Calculated properties

At the HSE03 level, RuPdGaAl (F4̄3m) shows a calculated bandgap of 0.00 eV.
According to QSGW, 1T-SnSe2 (P-3m1) (+2.25% uniaxial strain along [1-100]) has a calculated bandgap of 1.41 eV. In the lab, unstrained SnSe2 (P-3m1) shows a band gap of 1.23 eV (piezoreflectance and absorption).
According to DFT-HSE06, MgZnTe₂ (R3m) has a calculated bandgap of 2.26 eV.
At the DFT-PBEsol level, CoNi₂Cu₃Zn₃Al₃ (Cmm2) shows a calculated bandgap of 0.00 eV.
According to r2SCAN+SOC, RbAgTe (P6̄m2) (constrained to the CsAgTe lattice) has a calculated bandgap of 0.47 eV.
According to DFT-r2SCAN, Li₂BaBiP (I4mm) has a calculated bandgap of 0.00 eV.
At the M05-2X level, Na₂LaInTe₄ (P2/m) shows a calculated bandgap of 2.84 eV.
At the GFN1-xTB (tight binding) level, BP (P6̄m2) (remark: doubtful: it relaxed to a cell whose proportions differ from the given one's by over 8%) shows a calculated bandgap of 0.00 eV. As measured, BP (adamantine, F-43m) has a band gap of 2.0 eV (300 K).
According to DFT-HSE06, GeSi₅ (I4̄m2) (uniaxial strain ε = -1.6% along [001]) has a calculated bandgap of 0.90 eV.
At the DFT-HSE06 level, cubic antiperovskite Ca₃SnO (uniaxially strained by -4.5% along [111], zero transverse strain) shows a calculated bandgap of 0.32 eV.
According to DFT-HSE06, CsKBiF₆ (P3m1) has a calculated bandgap of 0.00 eV.
According to DFT-PBEsol, 6H-SiC (P6₃mc) (+3% equibiaxial strain in (112̄0), other strain components zero) has a calculated bandgap of 1.68 eV. In the lab, unstrained SiC (6H, P63mc) shows a band gap of 3.0 eV (300 K).